First-principles data

Nd5GaTe4 [I4/m] by r2SCAN+rVV10 → formation energy from the elements -1.55 eV atom⁻¹
SiSe [Cmc21] by r2SCAN meta-GGA → formation energy from the elements -0.34 eV atom⁻¹
Ba3CrO6 [Cmc21] by r2SCAN+U → formation energy from the elements -2.62 eV atom⁻¹
RbMoSbO6 [Ima2] by r2SCAN meta-GGA → formation energy from the elements -1.97 eV atom⁻¹
Ba2AlV2F11 [P32] by r2SCAN+U → formation energy from the elements -3.67 eV atom⁻¹
V5S4 [I4/m] by DFT (PBEsol) → formation energy from the elements -1.05 eV atom⁻¹
ZnGaPS [R3m] by r2SCAN meta-GGA → formation energy from the elements -0.73 eV atom⁻¹
Co3Pd4 [C2/m] by DFT (PBEsol) → formation energy from the elements 0.07 eV atom⁻¹
SrMg2Bi2 [P-3m1] by r2SCAN+rVV10 → formation energy from the elements -0.75 eV atom⁻¹
PdGeSe [P213] by DFT-LDA → formation energy from the elements -0.46 eV atom⁻¹
Bi3Se4 [R-3m] by optB88-vdW → formation energy from the elements -0.32 eV atom⁻¹; vs experimental value: formation enthalpy = -204.5 kJ/mol, or -0.3028 eV/atom (powder, 298 K, EMF of concentration cells)
fluorite-type cobalt disilicide by r2SCAN meta-GGA → formation energy from the elements -0.40 eV atom⁻¹; vs experimental value: formation enthalpy = -24.6 kcal/mol (298 K)